MnC2O6 (P2_1/c, #14), -2.4% (001) biaxial strain; r2SCAN+D3(BJ); magnetic moment per atom 0.33 μB/atom
CZTSe (Cu2ZnSnSe4) (I-42m, #121), +1.5% (001) biaxial strain; DFT-PBE (remark: doubtful); average in-plane stress (σxx + σyy)/2 (tensile > 0) 0.821 GPa
Ca2SnZrO6 (Fm-3m), at 10 GPa; PBE0@PBE; calculated lowest direct band-gap energy E_dir 6.618 eV
TaVN2 (tantalum vanadium nitride) (P4/mmm, #123), at 5 GPa; DFT-PBE; density of states within about 0.2 eV of the Fermi energy 0.743 states/eV per atom; Fermi velocity averaged over the Fermi surface 4.826 10⁵ m/s
Ta5N6 (tantalum nitride) (P6_3/mcm, #193), uniaxially strained by +1% along [11-20]; DFT-PBE; volume 11.3 Å³/atom [measured: unstrained Ta5N6 (P63/mcm): volume 10.92 Å³/atom (diffraction)]
Pb3TiO5 (I4/mcm); MACE-MPA-0 (machine-learned potential); volume 16.3 Å³/atom
MoP (Fm-3m); vdW-DF-cx; density of states within about 0.2 eV of the Fermi energy 1.231 states/eV per atom; energy relative to the WC-type phase 689.5 meV/atom
Ba2PbSnH8 (barium lead tin hydride) (P4mm, #99); PET-MAD-S 1.6+D3(BJ) (machine-learned potential); formation energy from the elements -0.18 eV atom⁻¹